Zr4ZnGa (I422); r²SCAN; formation enthalpy: -0.35 eV per atom
ZrNb3Si4 (Pm-3m), no spin; r²SCAN; formation enthalpy: -0.34 eV per atom
Pu5Ru2Pt (I4/mcm); r²SCAN; rigidity modulus: 20 GPa; Young's modulus (Y): 55 GPa
hexagonal Ge3Sb2O9 (P6_3/m); r2SCAN+rVV10; D_calc: 4.88 g/cm³; energy relative to competing phases: 54 meV per atom; crystal binding energy relative to isolated atoms: 4.79 eV per atom
orthorhombic CsBaI3(130) slab (Cmcm); r2SCAN+rVV10; surface energy per unit area: 0.21 J m⁻²
monoclinic GeTeS (P2_1/c); r2SCAN+rVV10; formation enthalpy: -0.18 eV per atom
orthorhombic YNiGe2 (Cmcm); r²SCAN; elongation of the equilibrium crystal shape: 1.21; equilibrium crystal shape (ECS) flatness: 1.05; area fraction of the dominant facet family in the Wulff shape: 50 %; ⟨γ⟩_Wulff: 1.14 J m⁻²; 5 nm particle formation energy: -0.586 eV per atom; ECS sphericity: 0.94
orthorhombic W2CoB2 (Immm); r²SCAN; D_calc: 14.65 g/cm³; energy relative to competing phases: -17 meV per atom; crystal binding energy relative to isolated atoms: 7.03 eV per atom; density of states at the Fermi energy: 0.47 per eV per atom
monoclinic Cu24TaP7Se16S16 (Cm); r2SCANh; formation enthalpy: -0.35 eV per atom
monoclinic Li2ZnSnS4 (Pc); DD-r2SCANH with spin-orbit coupling; calculated band-gap energy: 4.07 eV [measured: band gap = 2.87 eV (powder, diffuse reflectance)]
triclinic Lu7Y8MnO16(O2)8 (P1); r²SCAN; formation enthalpy: -3.09 eV per atom
orthorhombic La5Ni2Al3(010) slab (Cmcm), treated as non-magnetic; r²SCAN; WF: 2.58 eV